Calculated properties

Compound, Symmetry, System, Method, Remark, Result, experimental value
MgZnO2, P3m1, +1% biaxial strain in the (11-20) plane, MACE-MPA-0 (machine-learned potential), -, lowest optical phonon at the zone centre (negative if imaginary) 126.3 cm⁻¹, -
La₂Ag₄AlGa, R3̄m, -, LDA, -, volume 21 Å³ per atom, -
HgMnTe₂, Cm, -, PBEsol, -, hole mass (harmonic mean over directions) 0.422 m_e; largest spin moment on one atom 3.981 μB, -
W₉Zr, P6̄m2, -, PW91, -, calculated band gap 0.0 eV, -
NbTa₂O₆, P3̄m1, -2.4% biaxial strain in the (0001) plane, PBE, -, strain normal to the (0001) plane 4.415 %, -
WReO₆, P4/mmm, -, vdW-DF-cx, -, volume 14 Å³ per atom, -
Mn2SeTe, R3m, spins ferromagnetic, PBEsol, doubtful, density of states within about 0.4 eV of the Fermi level 0.527 states/eV per atom; spin polarisation near the Fermi level -31.48 %, -
ordered AlP₀.₅As₀.₅, R3m, -1.5% biaxial strain in the (0001) plane, GFN1-xTB (tight binding), -, volume 21 Å³ per atom, -
CaF2-type NiSi₂, -, -, AM05, -, density of states within about 0.2 eV of the Fermi level 0.297 states/eV per atom; mean Fermi velocity 6.552 10⁵ m/s, -
rock-salt PbSe, -, -, SevenNet-0 (machine-learned potential), -, volume 30 Å³ per atom, volume = 28.71 Å³/atom (diffraction)
3C-SiC, F-43m, +2% biaxial strain in the (111) plane, GW (G0W0@PBE), -, calculated band gap 2.1 eV, unstrained SiC (F-43m): band gap = 2.3 eV
PbGeSTe, Pmm2, -, PET-OMAD-S (machine-learned potential), -, energy of formation -0.2 eV per atom, -
In₄Ga₄SSe₇, Pm, -, r²SCAN+D3(BJ), -, lattice constant a 6.676 Å; lattice constant b 3.859 Å; lattice constant c 16.52 Å; density 5.162 g/cm³; mean distance to the nearest neighbour 2.531 Å; β of the conventional cell 90.03 °, -
FeCoNi, Imm2, -, PBEsol, -, density 9.005 g/cm³; mean distance to the nearest neighbour 2.442 Å; lattice constant a 2.442 Å; lattice constant b 3.515 Å; lattice constant c 7.452 Å; mean distance from the Ni site to its 12 nearest neighbours 2.471 Å, -
ordered CdSe₀.₂Te₀.₈, R3m, -1.2% biaxial strain in the (0001) plane, bond-order (force field), -, "energy relative to the unstrained cell 2.181 meV/atom; mean in-plane stress, positive in tension -0.900 GPa", -
Ni, Fm3̄m, no spin, LDA, -, volume 10 Å³ per atom, Ni (Fm-3m): volume = 10.94 Å³/atom (diffraction)
Ag₂ZnGeS₄, I4̄, -0.75% biaxial strain in the (001) plane, HSE06@PBE, -, calculated band gap 2.1 eV, "unstrained Ag2ZnGeS4 (tetragonal, I-42m): band gap = 2.5 eV"
SnSSe, Cm, -1% uniaxial strain along [010], PBE+D3(BJ), -, longest distance from Sn to its first shell of neighbours 2.718 Å, -
VSSe, -, "sheet, +0.5% biaxial strain in its plane", PBEsol, -, "density of states within about 0.2 eV of the Fermi level 0.667 states/eV per atom; spin polarisation near the Fermi level -8.20 %; largest spin moment on one atom 0.314 μB; energy relative to the unstrained cell 0.422 meV/atom; mean in-plane stress, positive in tension 0.515 N/m", -
W4Se7Te, Cm, +1.6% uniaxial strain along [010], PET-OMat-S+D3(BJ) (machine-learned potential), -, "energy relative to the unstrained cell 2.534 meV/atom; uniaxial stress, positive in tension 2.460 GPa", -
HfSi₂O₆, C222, -, AM05, doubtful, hole mass (harmonic mean over directions) 2.323 m_e, -
KNbO3, Pm-3m, -, HSE03, -, calculated smallest direct gap 3.092 eV, -
HfPtS₄, P2/m, -, PBE, -, mean electron mass 0.44 electron masses, -
alpha-B₆O, -, -0.8% uniaxial strain along [1-100], PET-MAD-S 1.6+D3(BJ) (machine-learned potential), -, volume 7 Å³ per atom, unstrained B6O (R-3m): volume = 7.37 Å³/atom (diffraction)
NaAgO, P4/mmm, -, SevenNet-l3i5 (machine-learned potential), -, elastic constant C44 16.95 GPa; Poisson's ratio (Hill average) 0.280; longitudinal speed of sound in a polycrystal 4.195 km/s; transverse speed of sound in a polycrystal 2.320 km/s; elastic Debye temperature 305.2 K, -
HfWTi₂O₈, Pm, "+1% biaxial strain in the (001) plane, other dimensions held", LAK, doubtful, density of states within about 0.4 eV of the Fermi level 0.412 states/eV per atom, -
TiSi, Cmmm, -0.8% uniaxial strain along [001], PBEsol, -, volume 14 Å³ per atom, -
K₂Mg₅Sn₃, I4/mmm, -, LDA, -, volume 27 Å³ per atom, -
monoclinic CoGe, -, -, LDA, -, shortest distance from Co to its first shell of neighbours 2.324 Å; longest distance from Co to its first shell of neighbours 2.641 Å, -
ordered In₀.₅Al₀.₅N, Cm, -, RPBE, -, volume 13 Å³ per atom, -
AgCuNiSn, Pmm2, -, r²SCAN, -, volume 15 Å³ per atom, -
PtNiGe2, Pmc21, -, PBEsol, -, volume 15 Å³ per atom, -